First-principles data

1. Ba₂TiTaO₆ (space group Fm3̄m): PBEsol calculated VBM–CBM gap 0.00 eV
2. WNb3Se7Te (space group P3m1), -1.5% biaxial strain in the (0001) plane: PBE+D3(BJ) calculated VBM–CBM gap 0.00 eV
3. YTlO₃ (space group R32), on the lattice of YInO3: HSEsol calculated VBM–CBM gap 2.39 eV
4. ZrCd₃ (space group Pm3̄m): r2SCAN+rVV10 calculated VBM–CBM gap 0.00 eV
5. Ca₂Ge (dicalcium germanide) (space group Pnma), -1.5% biaxial strain in the (001) plane: r²SCAN calculated VBM–CBM gap 0.57 eV
6. FeNbS4 (space group Pm): MS2 calculated VBM–CBM gap 0.00 eV
7. delafossite silver aluminum oxide (space group R3̄m): PBE+D3 calculated VBM–CBM gap 1.43 eV [experiment: band gap 3.2 eV (3-layer polytype, powder, diffuse reflectance)]
8. ZnPbSSe (space group P3m1): LDA calculated VBM–CBM gap 0.68 eV
9. Cu₆Ir₃Pt (space group P6̄m2), at 2 GPa: PBEsol calculated VBM–CBM gap 0.00 eV
10. NaScZr₂O₆ (space group I4̄2m): BLYP calculated VBM–CBM gap 2.99 eV
11. tetragonal hafnia, +0.8% biaxial strain in the (001) plane: LDA calculated VBM–CBM gap 4.39 eV [experiment: unstrained HfO2 (phase not stated): band gap 5.5 eV (approximate)]
12. inverse perovskite Ba₃PbO (space group Pm3̄m): B3LYP calculated VBM–CBM gap 0.48 eV